First-principles data

Calculations on Sr substituting for K in rhombohedral KNbO3 in R3m (1 in 7) with PBEsol yield a unit cell dimension a of 5.641 Å, a unit-cell parameter c of 6.909 Å, a mean dopant-site bond length (CN = 12) of 2.772 Å and a ΔV/V (per-atom volumes) of -1.075 %.
Calculations on tetragonal AlBN2 in P-4m2 with PBE yield a unit cell dimension a of 2.813 Å and a unit-cell parameter c of 4.142 Å.
With PBE, we obtain for trigonal Rb2IrF6 in P-3m1 a unit cell dimension a of 6.086 Å and a unit-cell parameter c of 4.971 Å. In the lab, it shows a = 5.978, c = 4.799 Å (trigonal, powder, 295 K, synchrotron XRPD).
Calculations on In at the Si position in fluorite-type CoSi2 (substituted fraction x = 1/16) with PBEsol yield a unit cell dimension a of 5.371 Å, a mean dopant-site bond length (CN = 4) of 2.440 Å and a ΔV/V (per-atom volumes) of 3.384 %.
With PBEsol, we obtain for tetragonal ZrWTe8 in P422 a unit cell dimension a of 6.481 Å, a unit-cell parameter c of 6.874 Å, a mass per unit volume of 7.454 g cm⁻³, a nearest-neighbor distance averaged over all atoms of 2.840 Å and a minimum atomic pair distance r_min of 2.829 Å.
Calculations on Zr at the Ta position (3-fold site) in hexagonal TaN in P-62m (substituted fraction x = 1/18) with PBEsol yield a unit cell dimension a of 5.193 Å, a unit-cell parameter c of 2.902 Å, a mean dopant-site bond length (CN = 3) of 2.102 Å and a ΔV/V (per-atom volumes) of 0.483 %.
Calculations on tetragonal WP in I41md with PBEsol yield a unit cell dimension a of 3.209 Å and a unit-cell parameter c of 11.11 Å.
With r2SCAN, we obtain for In at the Sn position (next to 6 S) in monoclinic TiSn3S7Se in Cm (substituted fraction x = 1/6) a unit cell dimension a of 12.36 Å, a lattice constant b of 7.462 Å, a unit-cell parameter c of 7.292 Å, a mean dopant-site bond length (CN = 6) of 2.632 Å and a ΔV/V (per-atom volumes) of -0.078 %.
Calculations on Ba at the K position in rock-salt KCl (substituted fraction x = 1/16) with r2SCAN yield a unit cell dimension a of 6.364 Å, a mean dopant-site bond length (CN = 6) of 3.095 Å and a ΔV/V (per-atom volumes) of 3.587 %.
With PBEsol, we obtain for trigonal Cd3SSe2 in P-3m1 a unit cell dimension a of 3.928 Å, a unit-cell parameter c of 9.646 Å, a mass per unit volume of 6.793 g cm⁻³, a nearest-neighbor distance averaged over all atoms of 2.768 Å and a minimum atomic pair distance r_min of 2.732 Å.
With PBEsol, we obtain for cubic Pt in Fm-3m a unit cell dimension a of 3.916 Å, a mass per unit volume of 21.57 g cm⁻³, a nearest-neighbor distance averaged over all atoms of 2.769 Å and an average bond length from Pt to its 12 closest atoms of 2.769 Å. Experiment gives Pt (Fm-3m) a = 3.92 Å (fcc) and a density of 21.45 g/cm³ (pure).
Calculations on monoclinic Ge2SiN4 in P21/m with PBE yield a unit cell dimension a of 7.944 Å, a lattice constant b of 3.047 Å, a unit-cell parameter c of 7.975 Å, a mass per unit volume of 4.537 g cm⁻³, a nearest-neighbor distance averaged over all atoms of 1.789 Å and a lattice angle β of the conventional cell of 119.6 deg.
Calculations on orthorhombic Ta4V in Fmmm with PBEsol yield a unit cell dimension a of 3.245 Å, a lattice constant b of 4.603 Å, a unit-cell parameter c of 22.44 Å, a mass per unit volume of 15.35 g cm⁻³, a nearest-neighbor distance averaged over all atoms of 2.710 Å and a minimum atomic pair distance r_min of 2.639 Å.
Calculations on trigonal ordered Si0.5Ge0.25Sn0.25 in P3m1 with LDA yield a unit cell dimension a of 4.032 Å and a unit-cell parameter c of 13.32 Å.
Calculations on orthorhombic ordered InP0.75As0.25 in Amm2 with PBE yield a unit cell dimension a of 4.246 Å, a lattice constant b of 8.489 Å and a unit-cell parameter c of 12.00 Å.
Calculations on vanadium at the Nb position in a sheet of NbWS4 (substituted fraction x = 1/6) with PBEsol yield a unit cell dimension a of 3.219 Å, a lattice constant b of 5.591 Å, a geometric thickness (center to center of the outermost atoms) of 3.132 Å, a mean dopant-site bond length (CN = 6) of 2.351 Å and a relative variation of the area per atom of -0.923 %.
Calculations on AgPS3 in C2/m with PBEsol yield a unit cell dimension a of 11.13 Å, a lattice constant b of 6.732 Å, a unit-cell parameter c of 7.038 Å, a mass per unit volume of 3.757 g cm⁻³, a nearest-neighbor distance averaged over all atoms of 2.150 Å and a lattice angle β of the conventional cell of 128.0 deg. Experimentally, it has a = 11.21, b = 6.998 Å (X-ray diffraction, on the paper's own axes).
Calculations on cubic Mg3Lu in Pm-3m with LDA yield a unit cell dimension a of 4.514 Å, a mass per unit volume of 4.475 g cm⁻³, a nearest-neighbor distance averaged over all atoms of 3.192 Å and a minimum atomic pair distance r_min of 3.192 Å.
With PBEsol, we obtain for a (0001) film of Co (about 10 Å thick) a unit cell dimension a of 2.451 Å, a nearest-neighbor distance averaged over all atoms of 2.412 Å and a geometric thickness (center to center of the outermost atoms) of 7.916 Å.
With PBEsol, we obtain for rhombohedral TiSiC2 in R3m (-1% biaxial strain in the (0001) plane, indexed on the ordered cell) a unit cell dimension a of 3.138 Å and a unit-cell parameter c of 16.07 Å.
Calculations on C at the N position in rock-salt ZrN in Fm-3m (12.5% C doping) with PBE yield a unit cell dimension a of 4.600 Å, a mean dopant-site bond length (CN = 6) of 2.280 Å and a ΔV/V (per-atom volumes) of 1.042 %.
With PBEsol, we obtain for orthorhombic ordered Sn0.1Si0.4Ge0.5 in Imm2 a unit cell dimension a of 4.002 Å, a lattice constant b of 4.014 Å and a unit-cell parameter c of 28.31 Å.
Calculations on P substituting for Se (site 1 of 3) in As2Se3 in C2/m (1 in 18) with PBE+D3(BJ) yield a unit cell dimension a of 13.37 Å, a lattice constant b of 3.691 Å, a unit-cell parameter c of 9.227 Å, a mean dopant-site bond length (CN = 3) of 2.422 Å and a ΔV/V (per-atom volumes) of -0.903 %.
Calculations on orthorhombic HInO2 in Pmn21 with r2SCAN yield a unit cell dimension a of 3.294 Å, a lattice constant b of 4.603 Å and a unit-cell parameter c of 5.294 Å. When it is measured, a = 3.27, b = 4.56, c = 5.26 Å (diffraction, on the paper's own axes).